First-principles data

HgGaAlSe4 (I-4) by r²SCANh → ε_inf 6.62, lowest zone-centre optical mode frequency 50 cm^-1, highest zone-centre vibrational frequency including the LO shift 382 cm^-1
Ag2WSe4 (I-42m) by r²SCAN+rVV10 → rigidity modulus 14 GPa, Young's modulus of elasticity 36 GPa
Sr5Ag2O8 (I4/mmm), temperature: 300 by Boltzmann equation in the hybrid HSE06 → average κL at 300 K (HSE06, BTE) 4.02 W/(m K), HSE06-BTE phonon thermal conductivity at 300 K, minimised over all directions 3.76 W/(m K), ratio of maximum to minimum directional lattice thermal conductivity at 300 K from the Boltzmann transport equation with HSE06 1.20, mean ratio of phonon linewidth to phonon frequency at 300 K from the Boltzmann equation with HSE06 force constants 3.22 %, κC/(κP + κC) at 300 K (phonon BTE, HSE06) 12.19 %
BaTi2O5 (barium dititanate) (Cmcm) by r2SCAN meta-GGA → cell volume per atom 12.8 A^3/atom; vs measured: BaTi2O5 (C2): volume 12.70 Å³/atom (293 K, diffraction)
NaInTe2 (I4/mcm) by HSE06 hybrid DFT → calculated band gap 1.39 eV
Sc5Sn4 (Cmce) by r2SCAN meta-GGA → formation energy per atom -0.73 eV/atom
Li2SiS3 (Cmc21) by r2SCAN meta-GGA → cell volume per atom 19.6 A^3/atom
Zr3Pd4Zn4 (Immm), no spin by r2SCAN meta-GGA → cell volume per atom 17.1 A^3/atom
Ca2W3O8 (Cm) by AMSET without the carriers' screening of phonons (r²SCAN's bands fitted to HSE06's, with spin-orbit coupling) → hole mobility at 900 K (AMSET) 0.0 cm2/V·s, maximum p-type power factor at 900 K from AMSET 1.5 μW/(cm K²), AMSET thermopower at 900 K for 10¹⁹ cm⁻³ hole doping 567 μV/K, peak p-type ZT at 900 K with an assumed lattice thermal conductivity 0.13, second-best-axis μp at 900 K computed with AMSET 0.0 cm2/V·s, inverse hole lifetime due to polar phonons in the impurity-free crystal at 900 K 748.2 per ps
La3Sc5O12 (Ia-3d) by HSE06 hybrid DFT → cell volume per atom 14.2 A^3/atom
NiAs2O6 (P-31m) by r2SCAN meta-GGA → rigidity modulus 97 GPa, Young's modulus of elasticity 246 GPa
CoNb3Se6 (P6322) by r²SCAN, with independent particles → 365 nm k value of the film 1.67, real part of the film's complex refractive index at 365 nm 3.02
HfNb5C6 (C2/m) by r2SCAN meta-GGA → middle principal plasma frequency normalised by the highest 0.99, solar absorptance of a flat surface 41 %, visible light transmittance of a film 10 nm thick 46 %, negative of the ratio of the real to the imaginary part of the permittivity at 633 nm 0.19, reflectance R at λ = 633 nm 46 %, reflectance contrast between polarisations at 633 nm 2 points
alpha-strontium aluminate, spin-paired calculation by r²SCAN+rVV10 → calculated band gap 4.89 eV; vs measured: SrAl2O4 (P21): optical gap 6.5 eV (onset of fundamental absorption in VUV spectra)
Ni6ZnSb (P-6m2) by r2SCAN meta-GGA → cell volume per atom 11.8 A^3/atom
Mg3Nb2O8 (C2/m) by r2SCAN meta-GGA → highest principal lattice thermal conductivity (LTC) at 300 K from an r2SCAN phonon BTE calculation 11.59 W/(m K), r2SCAN isotope effect P = (κ_pure − κ_nat)/κ_nat on the lattice thermal conductivity at 300 K 0.59 %